- BeZn2STe2 in P6_3mc: PBE0 theoretical bandgap 2.14 eV
- delafossite ScCuO2 in R-3m: sX-LDA theoretical bandgap 4.10 eV [measured: optical gap 3.88 eV (3-layer polytype, powder, UV-vis absorption spectra)]
- Ga5P3As2 in I-4m2, on the lattice of In5P3As2: r²SCAN theoretical bandgap 0.00 eV [measured: unstrained GaAs0.4P0.6 (alloy, F-43m): band gap 2.1 eV (300 K)]
- Rb2CaZnF6 in Fm-3m, fixed Rb2CaCdF6 cell: HSE theoretical bandgap 7.57 eV
- NbWV4 in F-43m, fixed MnWV4 cell: HSE theoretical bandgap 0.00 eV
- MgCd3SeTe3 in C2, on the lattice of MgMn3SeTe3: r²SCAN (remark: doubtful) theoretical bandgap 1.37 eV
- Ti3AuN in Pm-3m, +3% biaxial strain in the (001) plane: r2SCAN+SOC theoretical bandgap 0.00 eV
- CuMg2As2O8 in P-1: TPSSh theoretical bandgap 2.71 eV
- zinc-blende CdTe in F-43m, -0.8% uniaxial strain along [110]: TASK theoretical bandgap 1.88 eV [measured: unstrained CdTe (β, F-43m): band gap 1.44 eV (300 K)]
- Na2AlGaTe4 in I-42m: HSE theoretical bandgap 1.42 eV
- CaZnHf2O6 in Imm2: evGW0@r2SCAN theoretical bandgap 5.22 eV
- MoNi5 in P-62m: LAK theoretical bandgap 0.00 eV